DFT results

crystal, space group, theory, computed band gap [eV], expt.
NiWSi, No. 62, r²SCAN, 0.0, -
alpha-SnO, No. 129, HSE, 0.3, band gap = 0.7 eV
Cs2GeCl6, Fm-3m, r2SCAN+rVV10, 2.5, -
Hg2TlSbTe4, No. 166, HSE, 0.7, -
ordered LiMg0.5Zn0.5As, No. 115, HSE, 1.8, -
Sn2NiZr6, No. 189, r²SCAN, 0.0, -
AgLuF4, No. 140, HSE06 with spin-orbit coupling, 4.2, -
PtSr2GeO6, No. 87, HSE, 1.7, -
InFeMgTe4, No. 156, HSE, 0.9, -
KTl3CuCl5, Amm2, HSE, 2.7, -
Ba2GaTaO6, Fm-3m, an optimally tuned hybrid with spin-orbit coupling, 6.0, -
Cs5Co3O8, C2, r2SCAN+U, 1.6, -
TaTl2CsTe4, No. 121, HSE, 2.4, -
Bi2LaLi, No. 129, GGA-PBE, 0.0, -
beta-TeO3, -, DD-r2SCANH with spin-orbit coupling, 3.7, "band gap = 3.25 eV (VF3-type rhombohedral (phase I, beta-TeO3), powder)"
Sr2MnP3O11, No. 14, r2SCAN+U, 1.5, -